Simulation summary

With PBEsol+D3(BJ), we obtain for MgCl$_2$ in #194 a volume per atom of 25 A^3/atom. Experiment gives MgCl2 (P-3m1) a volume of 22.68 Å³/atom (diffraction).

With PBE+D3(BJ), we obtain for SnTaSe$_2$Te$_2$ in #8 a volume per atom of 26 A^3/atom.

With r2SCAN, we obtain for In$_3$AlN$_2$Sb$_2$ in #35 a volume per atom of 22 A^3/atom.

Calculations on Ba2SrZr3O9 in P4/mmm with MACE-MPA-0 (machine-learned potential) yield a volume per atom of 15 A^3/atom.

Calculations on Sr$_2$MgBiO$_6$ in #225 with MACE-MPA-0 (machine-learned potential) yield a volume per atom of 14 A^3/atom.

With PBE, we obtain for B$_4$NP$_3$ in #160 a volume per atom of 10 A^3/atom.

With PBE, we obtain for HfSnSi$_2$O$_8$ in #119 a volume per atom of 11 A^3/atom.

Calculations on Mg2ScTa in Pmm2 (+1% biaxial strain in the (001) plane) with PBEsol yield a volume per atom of 20 A^3/atom.

Calculations on cubic double perovskite Sr$_2$MgWO$_6$ with r2SCAN yield a volume per atom of 12 A^3/atom.

Calculations on CdAl$_2$CSi in #156 (pressure: 3 GPa) with LDA yield a volume per atom of 16 A^3/atom.

Calculations on AuAlH4 in Cmmm with rev-vdW-DF2 yield a volume per atom of 11 A^3/atom.

Calculations on Y$_3$InGa$_3$AlN$_8$ in #6 with PBE yield a volume per atom of 15 A^3/atom.

With optB88-vdW, we obtain for Mg2Zn2S3Se in Amm2 (+2% biaxial strain in the (100) plane) a volume per atom of 23 A^3/atom.

With optB86b-vdW, we obtain for Be in #194 (-0.8% biaxial strain parallel to (0001)) a volume per atom of 8 A^3/atom. In the lab, unstrained Be (P63/mmc) shows a volume of 8.11 Å³/atom (diffraction).

Calculations on Mg3NF3 in Pm-3m with PBEsol yield a volume per atom of 11 A^3/atom. As measured, it has a volume of 10.71 Å³/atom (diffraction).

With PBEsol, we obtain for PbBi2ZrO6 in Pmm2 a volume per atom of 17 A^3/atom.

Calculations on Au$_3$AgSn$_4$ in #51 with PBEsol yield a volume per atom of 23 A^3/atom.

With PET-MAD-S 1.6 (machine-learned potential), we obtain for In$_2$TeS in #8 a volume per atom of 29 A^3/atom.

With GFN1-xTB (tight binding), we obtain for CoNi3Si8 in R-3m (-2% uniaxial strain along [100]) a volume per atom of 14 A^3/atom.

Calculations on HgS in #186 (initial space group P63mc, form 1) with MACE-MPA-0 (machine-learned potential) yield a volume per atom of 27 A^3/atom. In the lab, HgS (F-43m) shows a volume of 25.05 Å³/atom (diffraction).

With LDA, we obtain for cubic perovskite SrSnO$_3$ a volume per atom of 13 A^3/atom. Experiment gives SrSnO3 (Pnma) a volume of 13.13 Å³/atom (diffraction).

With PBE+U, we obtain for LiFe11O17 in Cm a volume per atom of 13 A^3/atom.

Calculations on Mn3SnC in Pm-3m (-1% biaxial strain in the (001) plane) with PET-OMat-S (machine-learned potential) yield a volume per atom of 12 A^3/atom.

With PBE+D3(BJ), we obtain for WSe$_3$ in #130 a volume per atom of 28 A^3/atom.